Computed values

With r2SCAN+SOC, we obtain for holes in luzonite Ga0.75Al0.25As a (S²σ/τ)_max at room temperature subject to abs(S) ≥ 100 μV/K of 7.1 ×10¹⁰ W/(m K² s) and a (S²σ/τ)_max at T = 600 K subject to abs(S) ≥ 100 μV/K of 31 ×10¹⁰ W/(m K² s).

Calculations on monoclinic BaAgAuF6 (space group C2, monoclinic) with DFT (r2SCAN) yield an electronic dielectric constant of 4.11, an ionic dielectric constant of 5.06, an index of refraction of 2.03, a Δn of 0.791, a R (below Eg) of 0.115 and an electronic polarizability of 18.9 Å³ per formula unit.

Calculations on cubic LiCa4B3N6 (space group Im-3m, cubic) with DFT (r2SCAN) yield a root-mean-square displacement of Li along one axis at 0 K of 0.087 Å, a root-mean-square displacement of Ca along one axis at 0 K of 0.049 Å, a root-mean-square displacement of B along one axis at 0 K of 0.058 Å and a root-mean-square displacement of N along one axis at 0 K of 0.062 Å.

With HSE06+SOC, we obtain for holes in orthorhombic RuGa2 (space group Fddd, orthorhombic) a (S²σ/τ)_max at room temperature subject to abs(S) ≥ 100 μV/K of 2.0 ×10¹⁰ W/(m K² s), a (S²σ/τ)_max at T = 600 K subject to abs(S) ≥ 100 μV/K of 10 ×10¹⁰ W/(m K² s) and a (S²σ/τ)_max at T = 900 K subject to abs(S) ≥ 100 μV/K of 30 ×10¹⁰ W/(m K² s).

Calculations on electrons in orthorhombic scandium tungstate (space group Pbcn, orthorhombic) with r2SCAN+SOC yield a maximum PF/τ at room temperature of 9.1 ×10¹⁰ W/(m K² s), a maximum PF/τ at 600 K of 14 ×10¹⁰ W/(m K² s) and a maximum PF/τ at 900 K of 14 ×10¹⁰ W/(m K² s).

Experiment gives GeSb2Te4 (alloy, R-3m) a thermal conductivity of 0.4 W/(m K) (along c, 300 K, less the electrons' part, total conductivity less Wiedemann-Franz electronic part). With r2SCAN+rVV10, we obtain for rhombohedral GST124 (space group R3m, rhombohedral) (at 300 K) a phonon thermal conductivity (κph) of 1.3 W/(m·K), a lattice contribution to thermal conductivity in the isotopically pure limit of 1.4 W/(m·K), a phonon thermal conductivity for a grain size of 100 nm of 1.1 W/(m·K), a phonon thermal diffusivity of 1.0 mm²/s, a volumetric heat capacity at constant volume of 1.29 MJ/(m³ K) and an anharmonic phonon linewidth as a percentage of phonon frequency (weighted by heat capacity) of 2.6.

With r2SCAN+rVV10 and PBEsol+U, we obtain for patronite VS4 (space group C2/c) a total (electronic + ionic) dielectric constant of 7.3.

Experimentally, MgGeO3 (phase not stated) has a refractive index of 1.741 (at 589 nm, least principal value). Calculations on post-perovskite MgGeO3 (space group Cmcm) with DFT (r2SCAN) yield an electronic dielectric constant of 3.65, an ionic dielectric constant of 16.9, an index of refraction of 1.91, a Δn of 0.096, a R (below Eg) of 0.098 and an electronic polarizability of 5.09 Å³ per formula unit.